{"formula": "monoclinic Li2CdGeSe3Te", "sg": "Cm", "xc": "SOGGA", "theoretical smallest direct gap [eV]": 1.038}
{"formula": "monoclinic Ca8Te3SeH8", "sg": "C2/m", "xc": "HSE12s", "theoretical smallest direct gap [eV]": 1.952}
{"formula": "tetragonal Zr4N2O5", "sg": "I4cm", "case": "biaxially strained by +2% in the (110) plane", "xc": "hybrid DFT (HSE06)", "theoretical smallest direct gap [eV]": 3.787}
{"formula": "orthorhombic Sr3GeO", "sg": "Pnma", "case": "uniaxially strained by +2.4% along [010], zero transverse strain", "xc": "rMS-RPBEl", "theoretical smallest direct gap [eV]": 0.491}
{"formula": "monoclinic C22H18N4O6S2", "sg": "P21/c", "case": "uniaxially strained by +1.5% along [100], zero transverse strain", "xc": "HSE06+D3", "theoretical smallest direct gap [eV]": 2.157}
{"formula": "beta-PbO", "sg": "Pbcm", "case": "at 3 GPa", "measured": "PbO (P4/nmm) at ambient pressure: smallest direct gap = 2.84 eV (300 K, optical absorption)", "xc": "DD-RSH-CAM", "theoretical smallest direct gap [eV]": 3.144}
{"formula": "CaAgTeF", "sg": "P4/nmm", "case": "+0.5% uniaxial strain along [001]", "xc": "SCAN", "theoretical smallest direct gap [eV]": 1.659}
{"formula": "NiAs-type BaO", "sg": "P63/mmc", "case": "-0.8% biaxial strain in the (11-20) plane", "measured": "unstrained BaO (NaCl type, Fm-3m): smallest direct gap = 3.98 eV (single crystal, 2 K, direct gap at X point)", "xc": "DFT-PBEsol", "theoretical smallest direct gap [eV]": 2.420}
{"formula": "monoclinic ordered In0.75Ga0.25S", "sg": "Cm", "case": "biaxially strained by -2% in the (100) plane", "xc": "HSE06+D3(BJ)", "theoretical smallest direct gap [eV]": 2.169}
{"formula": "monoclinic SrCaMg4O6", "sg": "C2/m", "xc": "MS2", "theoretical smallest direct gap [eV]": 3.704}
{"formula": "monoclinic Sc2Sn2O7", "sg": "C2/m", "xc": "B3LYP", "theoretical smallest direct gap [eV]": 4.955}
{"formula": "SrPO3", "sg": "I4/mmm", "xc": "hybrid DFT (HSE06)", "theoretical smallest direct gap [eV]": 3.499, "median energy of the optical transitions [eV]": 8.646}
{"formula": "RbPbI3", "sg": "R-3c", "xc": "DFT (r2SCAN)", "theoretical smallest direct gap [eV]": 2.193}
{"formula": "trigonal Sn3Pt2S7Se3", "sg": "P3m1", "xc": "HSE06+D3", "theoretical smallest direct gap [eV]": 1.686}
{"formula": "GeF4", "sg": "C2/c", "xc": "r2SCAN+D3(BJ)", "theoretical smallest direct gap [eV]": 6.322}
{"formula": "BeTiIrAl", "sg": "F-43m", "xc": "B1WC", "theoretical smallest direct gap [eV]": 1.874, "shear modulus (Hill average) [GPa]": 84.27, "Young's modulus (Hill average) [GPa]": 221.7, "elastic constant C11 [GPa]": 247.4, "elastic constant C12 [GPa]": 176.5, "elastic constant C44 [GPa]": 148.5}
{"formula": "triclinic C18H14O2Se2", "sg": "P-1", "xc": "GW (G₀W₀@r2SCAN)", "theoretical smallest direct gap [eV]": 2.407}
{"formula": "tetragonal ZnTl2CdF6", "sg": "P4/mmm", "case": "external pressure of 3 GPa", "xc": "DFT (r2SCAN)", "theoretical smallest direct gap [eV]": 4.430}
{"formula": "tetragonal carbon disulfide", "sg": "P42/mnm", "case": "external pressure of 4.5 GPa", "xc": "DFT (LDA)", "theoretical smallest direct gap [eV]": 1.801}
{"formula": "rhombohedral Al6Si5", "sg": "R-3c", "xc": "hybrid DFT (HSE06)", "theoretical smallest direct gap [eV]": 1.408, "hole mass (harmonic mean over directions) [m_e]": 0.350}
{"formula": "tetragonal AuHg2AlS4", "sg": "I-42m", "xc": "hybrid DFT (HSE06)", "theoretical smallest direct gap [eV]": 0.971}
{"formula": "Lu3BiO6", "sg": "R-3", "xc": "DFT-PBEsol", "theoretical smallest direct gap [eV]": 2.697}
{"formula": "MgPbSnTe3", "sg": "P3m1", "case": "-3% uniaxial strain along [0001]", "xc": "r2SCANh", "theoretical smallest direct gap [eV]": 0.995}
{"formula": "monoclinic cesium hydrosulfide", "sg": "P21/m", "xc": "hybrid DFT (HSE06)", "theoretical smallest direct gap [eV]": 4.206}